{"compound": "CrP₂Se₆", "space_group": "R3", "system": "(0001) biaxial strain, ε∥ = +3%, ε⊥ = 0", "method": "rev-vdW-DF2", "density of states within about 0.2 eV of the Fermi energy [states/eV per atom]": 0.469, "spin polarization near the Fermi level [%]": 95.55, "largest on-site spin moment [Bohr magnetons]": 2.407, "ΔE vs. the undeformed cell [meV atom⁻¹]": 9.896, "avg. in-plane stress (+ = tension) [GPa]": 2.099}
{"compound": "W₂Mo₅", "space_group": "I4/mmm", "method": "LDA", "V/N [Å³ per atom]": 15.2}
{"compound": "CrFePt₂", "space_group": "Pmmn", "method": "GGA-PBEsol", "remark": "doubtful", "volumetric mass density [g/cm^3]": 15.55, "average distance from each atom to its closest neighbor [Å]": 2.617}
{"compound": "ZrTaRu2", "space_group": "P4/mmm", "method": "LDA", "V/N [Å³ per atom]": 15.8}
{"compound": "Cu₂FeSnS₄", "space_group": "Fmm2", "experiment": "Cu2FeSnS4 (I-42m): formation enthalpy = -0.5406 eV/atom (298.15 K, calorimetry of reaction from binary sulfides)", "method": "rSCAN", "remark": "doubtful: it includes the strain energy of another functional's geometry", "ΔHf [eV per atom]": -0.48}
{"compound": "Cu₂CdSiSe₂Te₂", "space_group": "C2", "method": "SevenNet-0 (machine-learned potential)", "V/N [Å³ per atom]": 25.8}
{"compound": "RbRuO₃", "space_group": "R-3m", "system": "in the KRuO₃ lattice", "method": "r²SCAN", "average distance from each atom to its closest neighbor [Å]": 2.124, "average Rb-site bond length (6 nearest neighbors) [Å]": 2.859}
{"compound": "Na2CaGe", "space_group": "Fm-3m", "method": "HSEsol", "V/N [Å³ per atom]": 23.5}
{"compound": "Sc₃Ag₃VTe₈", "space_group": "R-3m", "system": "P = 1.5 GPa", "method": "PBEsol+DMFT", "largest persistent d-electron local moment in the paramagnet [Bohr magnetons]": 2.242, "largest unscreened (instantaneous) d-shell local moment [Bohr magnetons]": 2.638}
{"compound": "Ir₃Se₂Te₄", "space_group": "C2/m", "system": "[100] axis strained uniaxially by -1.5%", "method": "v2-sregTM", "density of states within about 0.2 eV of the Fermi energy [states/eV per atom]": 0.184}
{"compound": "TiCu5As", "space_group": "P4/mmm", "system": "on the lattice of TiNi5As", "method": "optPBE-vdW", "density of states within about 0.2 eV of the Fermi energy [states/eV per atom]": 0.664}
{"compound": "La₃Au₂", "space_group": "P4/mbm", "method": "AM05", "remark": "doubtful: it includes the strain energy of another functional's geometry", "structural energy difference relative to the I4/mmm form [meV atom⁻¹]": -27.96}
{"compound": "K2Au4AsP", "space_group": "C2", "system": "I-4 order", "method": "GGA-PBEsol", "V/N [Å³ per atom]": 31.0}
{"compound": "KRbMnF₅", "space_group": "Pmmm", "method": "HSE", "largest on-site spin moment [Bohr magnetons]": 3.767}
{"compound": "CdBiP", "space_group": "C2", "method": "GGA-PBEsol", "calculated bandgap energy [eV]": 0.00}
{"compound": "Cu₂HfS₂Se", "space_group": "C2/m", "method": "GGA-PBEsol", "V/N [Å³ per atom]": 19.3}
{"compound": "ordered SbGaS₀.₅Se₂.₅", "space_group": "P-3m1", "method": "PBEsol+D3", "density of states within about 0.2 eV of the Fermi energy [states/eV per atom]": 0.176}
{"compound": "BaSnCl4", "space_group": "P4/mmm", "method": "GAM", "average electron effective mass [m₀]": 0.49}
{"compound": "Mg₂ZnAl", "space_group": "P2₁/m", "system": "P21/m chemical order, 100% hetero-pairs", "method": "r²SCAN", "V/N [Å³ per atom]": 18.6}
{"compound": "Tl₂MnSnTe₄", "space_group": "I-42m", "method": "PBEsol+U", "largest on-site spin moment [Bohr magnetons]": 4.565}
{"compound": "CoNi", "space_group": "Pmma", "experiment": "CoNi (alloy, Fm-3m): ordered moment = 1.8 μB (for Co, neutron diffuse scattering)", "method": "r²SCAN", "density of states within about 0.2 eV of the Fermi energy [states/eV per atom]": 0.627, "Fermi velocity averaged over the Fermi surface [10⁵ m/s]": 3.965, "spin polarization near the Fermi level [%]": -58.35, "largest on-site spin moment [Bohr magnetons]": 2.025, "mL (most magnetic element) [Bohr magnetons]": 0.076}
{"compound": "Co₂C", "space_group": "Pnnm", "system": "-2.25% strain along [100], no Poisson relaxation", "method": "GGA-PBEsol", "remark": "doubtful: the average over energy may be far from the value at the Fermi level itself, and can even change the other way", "density of states within about 0.2 eV of the Fermi energy [states/eV per atom]": 0.857}
{"compound": "Ti₂ScN", "space_group": "R-3m", "method": "GGA-PBEsol", "remark": "without LO-TO splitting", "top zone-centre optical mode [cm-1]": 567}
{"compound": "W₃Co₂Al₃", "space_group": "P-62m", "system": "+2.4% (11-20) biaxial strain", "method": "HISS", "V/N [Å³ per atom]": 14.3}